{"formula": "orthorhombic ordered LaZnSi₀.₂₅Ge₀.₇₅", "sg": "#44", "xc": "DFT (r2SCAN)", "transverse speed of sound in a polycrystal [km/s]": 3.046, "elastic Debye temperature [K]": 352.1}
{"formula": "AuBiO2", "case": "(001) film, about 12 Å thick (on the ordered crystal's own axes), with Y for the outermost Bi", "xc": "HISS", "theoretical smallest direct gap [eV]": 3.537}
{"formula": "CoPSe", "sg": "Pca21", "case": "(100) surface, 11.0 Å film", "xc": "hybrid DFT (HSE06)", "mean distance to the nearest neighbour [Å]": 2.231, "distance between the film's outermost nuclei [Å]": 9.729, "shortest distance between two atoms [Å]": 2.149}
{"formula": "rock salt thorium(IV) carbide", "sg": "#225", "case": "(001) surface, 5.3 Å thick film", "xc": "rMS-RPBEl", "density of states within about 0.2 eV of the Fermi level [states/eV per atom]": 0.263}
{"formula": "WRuNi2", "sg": "I-4m2", "case": "(100) surface, 7.4 Å film", "xc": "DFT (r2SCAN)", "surface energy [J/m2]": 3.10}
{"formula": "monoclinic Ta₂W₃Mo₂", "sg": "#12", "case": "point defect Sc_{Ta}, 12.5% Sc substitution", "xc": "DFT (r2SCAN)", "lattice constant a [Å]": 9.624, "lattice constant b [Å]": 4.512, "lattice constant c [Å]": 5.310, "mean distance from the doped site to its 14 nearest neighbours [Å]": 2.966, "change in volume per atom [%]": 0.345}
{"formula": "2H-YCuO2", "sg": "P63/mmc", "case": "Ru substituting for Y, 1 in 8", "xc": "DFT (r2SCAN)", "net spin moment of the cell [μB]": 1, "largest spin moment on one atom [μB]": 0.775}
{"formula": "monoclinic CaRuZn", "sg": "#12", "case": "point defect La_{Ca}, 1/12 substitution", "xc": "DFT (r2SCAN)", "density of states within about 0.4 eV of the Fermi level [states/eV per atom]": 0.608}
{"formula": "orthorhombic SrPbHf₂O₆", "sg": "#44", "case": "point defect V_{O} (q = 0) (site 2 of 3), supercell of 30 atoms", "xc": "ωB97X", "remark": "doubtful", "theoretical widest gap near the Fermi level [eV]": 6.501}
{"formula": "Cu4Hg2SnPbSe8", "sg": "Imm2", "xc": "optB88-vdW", "remark": "doubtful: it includes the strain energy of another functional's geometry", "energy of mixing from Cu2HgSnSe4 and Cu2HgPbSe4 in the Amm2 structure [meV/atom]": -2.095}
{"formula": "trigonal Y₃NiSn₅", "sg": "#157", "case": "point defect Bi_{Sn} (9-fold site), 1/15 substitution", "xc": "hybrid DFT (HSE06)", "density of states within about 0.4 eV of the Fermi level [states/eV per atom]": 0.469}
{"formula": "cubic Cs₂WBr₆ (cesium hexabromotungstate(IV))", "sg": "#225", "case": "(111) surface, 18.3 Å thick film", "xc": "r2SCAN+D3(BJ)-ATM", "density of states within about 0.2 eV of the Fermi level [states/eV per atom]": 1.378}
{"formula": "orthorhombic Mg₄Hf₂Zr₂Cu₃AgIn₄", "sg": "#35", "xc": "BEEF-vdW", "remark": "doubtful: it includes the strain energy of another functional's geometry", "formation energy [eV/atom]": -0.03}
{"formula": "tetragonal ThCuAsO", "sg": "#129", "case": "(100) surface, 5.9 Å thick film", "xc": "SG4", "work function [eV]": 3.23}
{"formula": "tetragonal Hf₂Sn", "sg": "#139", "case": "(001) surface, 9.6 Å thick film", "xc": "DFT-PBEsol", "density of states within about 0.2 eV of the Fermi level [states/eV per atom]": 1.498}
{"formula": "W5Mo3", "sg": "Pmm2", "xc": "BEEF-vdW", "density of states within about 0.4 eV of the Fermi level [states/eV per atom]": 0.542}
{"formula": "orthorhombic ordered In₀.₅Ga₀.₅As₀.₇₅Sb₀.₂₅", "sg": "#42", "xc": "DFT (r2SCAN)", "lattice constant a [Å]": 8.454, "lattice constant b [Å]": 8.496, "lattice constant c [Å]": 12.05}
{"formula": "tetragonal ordered Ta₀.₅Nb₀.₅W", "sg": "#123", "xc": "DFT (r2SCAN)", "volume [Å³/atom]": 16.8}
{"formula": "tetragonal Al₃P₂Sb", "sg": "#119", "case": "point defect Ge_{Al} (next to 2 P and 2 Sb), 1/15 substitution", "xc": "hybrid DFT (HSE06)", "remark": "doubtful: it includes the strain energy of another functional's geometry", "substitution energy [eV]": 1.87}
{"formula": "tetragonal Cu₅S₄", "sg": "#121", "case": "point defect V_{Cu} (q = 0) (site 1 of 3), supercell of 36 atoms", "xc": "DFT (r2SCAN)", "density of states within about 0.4 eV of the Fermi level [states/eV per atom]": 0.668}
{"formula": "Mn₃Cu₄Ge₂", "case": "thin film exposing the (10-10) face, thickness ≈ 12 Å, indices referred to the ordered cell", "xc": "DFT (r2SCAN)", "density of states within about 0.2 eV of the Fermi level [states/eV per atom]": 0.413, "spin polarisation near the Fermi level [%]": -21.78, "largest spin moment on one atom [μB]": 3.963}
{"formula": "KCrOsO6", "sg": "P312", "case": "(11-20) surface, 10.2 Å film", "xc": "DFT (r2SCAN)", "remark": "not the ground state", "mean distance to the nearest neighbour [Å]": 1.883, "distance between the film's outermost nuclei [Å]": 10.24, "shortest distance between two atoms [Å]": 1.560}
{"formula": "tetragonal MnNi₃", "sg": "#139", "xc": "PET-OMat-S (machine-learned potential)", "remark": "not the ground state", "volume [Å³/atom]": 11.2, "experimental value": "MnNi3 (Pm-3m): volume 11.60 Å³/atom (diffraction)"}
{"formula": "tetragonal CrPt₆Ni", "sg": "#123", "xc": "MS-B86bl", "density of states within about 0.4 eV of the Fermi level [states/eV per atom]": 1.087, "spin polarisation near the Fermi level [%]": 10.71, "largest spin moment on one atom [μB]": 2.711}